DFT results

Q: What does GGA-PBE give for InGa2Al2As5 in Cm (-1% uniaxial strain along [010])?
A: The direction-averaged hole mass m_h (harmonic mean) is 0.102 m_e, the ΔE vs. the undeformed cell is 0.783 meV atom⁻¹ and the uniaxial stress (+ tensile, − compressive) is -0.977 GPa.

Q: What does GGA-PBEsol give for Ni₄B₃ in Pnma, no. 62 (+1.6% biaxial (010) strain at constant perpendicular cell length)?
A: The density of electronic states g(E) within roughly 0.4 eV on either side of the Fermi level is 0.343 states/eV per atom, the ΔE vs. the undeformed cell is 7.496 meV atom⁻¹ and the average in-plane normal stress (+ tensile, − compressive) is 8.970 GPa.

Task: estimate the GGA-PBE result for ordered LiGa₀.₅Al₁.₅ in Pmmm, no. 47.
Answer: density 2.563 g/cm3, average nearest-neighbor distance ⟨d_NN⟩ 2.582 Å, lattice parameter a 2.867 Å, unit cell dimension b 4.280 Å, c-axis lattice parameter 8.687 Å and average nearest-neighbor distance at the 8-coordinate Li site 2.589 Å

Q: What does r2SCAN+rVV10 give for In₂Al₄N₃Sb₃ in P3m1, no. 156?
A: The lattice parameter a is 3.214 Å, the c-axis lattice parameter is 24.93 Å, the density is 5.545 g/cm3, the average nearest-neighbor distance ⟨d_NN⟩ is 2.278 Å, the shortest Sb–X distance (X in the first shell) is 2.814 Å and the longest Sb–neighbour distance in the first coordination sphere is 3.214 Å.

Q: What does LDA give for NiSi3P4 in I-42m (+4.5% uniaxial strain along [110])?
A: The volume is 17.4 Å3/atom.
In the lab, unstrained NiSi3P4 (I-42m) shows a volume of 17.22 Å³/atom (diffraction).

Q: What does PBE+D3(BJ) give for MgSn₅O₆ in P4mm, no. 99?
A: The volume is 17.3 Å3/atom.

Task: estimate the GGA-PBEsol result for RuO2 in Pa-3.
Answer: E_f -1.11 eV/atom
As measured, RuO2 (P42/mnm) has a formation enthalpy of -305.1 kJ/mol (298 K, Kubaschewski thermochemical tables).

Q: What does PBE+D3(BJ)-ATM give for osbornite (titanium mononitride) (-1% [001] uniaxial strain)?
A: The volume is 9.3 Å3/atom.
Experiment gives unstrained TiN (Fm-3m) a volume of 9.49 Å³/atom (diffraction).